Calculated properties

(110)-oriented Ta₂Nb₅ surface in I4/mmm, #139, film 4.6 angstroms in thickness by DFT (PBEsol) → theoretical band gap 0.00 eV
LaZrNi₂Ge₂ in P3̄m1, #164 by DFT (PBEsol) → bulk modulus 119 GPa
stannite Cu₂CdSiTe₄ in I4̄2m, #121, point defect Ir_Cd, 1 of 4 replaced by r2SCAN meta-GGA → substitution energy 2.25 eV
TiN in P6̄2m, #189 by MS0 → volume 10.6 Å³ per atom; vs experiment: TiN (Fm-3m): volume = 9.49 Å³/atom (diffraction)
ordered Sn₄BiAs₁.₅P₀.₅ in Pm, #6 by MACE-MPA-0 (machine-learned potential) → formation energy 0.00 eV per atom
(110)-oriented MoPd₂Ge₃ surface in Pmc2₁, #26, film 10.0 angstroms in thickness by HSE06 hybrid DFT (remark: doubtful: it includes the strain energy of another functional's geometry) → surface energy 1.61 J/m²
Pd₃In₇ in Im3̄m, #229, point defect Ni_Pd, 1 of 12 replaced by r2SCAN meta-GGA → substitution energy 0.99 eV
(112̄0)-oriented RbCoBiCl₆ surface in P312, #149, film 10.0 angstroms in thickness by HSE06 hybrid DFT → ionization energy 7.36 eV
In₂Al₄AsSb₅ in P1, #1, point defect As_Sb⁰ (site 1 of 5), 24-atom supercell, elemental reference states by DFT-LDA (remark: doubtful: it includes the strain energy of another functional's geometry) → formation energy -0.27 eV
(0001)-oriented Pt₂Te surface in P6₃/mmc, #194, film 13.0 angstroms in thickness by HSE06 hybrid DFT (remark: doubtful: it includes the strain energy of another functional's geometry) → surface energy 1.83 J/m²
Ni₆TiSiGe₃ in P6̄m2, #187 by r2SCAN meta-GGA → volume 12.5 Å³ per atom
Ba₂Ag₃Al₄Sn in P4̄m2, #115, point defect V_Al⁰ (site 1 of 3), 30-atom simulation cell by HSE06 hybrid DFT → density of states within about 0.4 eV of the Fermi level 0.452 states/eV per atom
ScZrCu₄Ga₂ in P6̄m2, #187 by PET-MAD-S 1.6 (machine-learned potential) → shear modulus (Hill average) 56.88 GPa, Young's modulus (Hill average) 146.4 GPa, elastic constant C11 197.5 GPa, elastic constant C12 91.10 GPa, elastic constant C13 69.39 GPa, elastic constant C33 178.4 GPa
(0001)-oriented Rh surface in R3̄m, #166, film 19.6 angstroms in thickness by r2SCAN meta-GGA → work function 5.07 eV; vs experiment: Rh (Fm-3m): work function = 4.7 eV
wadsleyite (Mg₂SiO₄) in Imma, #74, point defect Na_Mg (site 1 of 3), 1 of 8 replaced by MACE-MPA-0 (machine-learned potential) → substitution energy 3.27 eV
(112̄0)-oriented Y₂NiAs₂ surface in P6₃/mmc, #194, film 4.0 angstroms in thickness by HSE03 → theoretical band gap 1.07 eV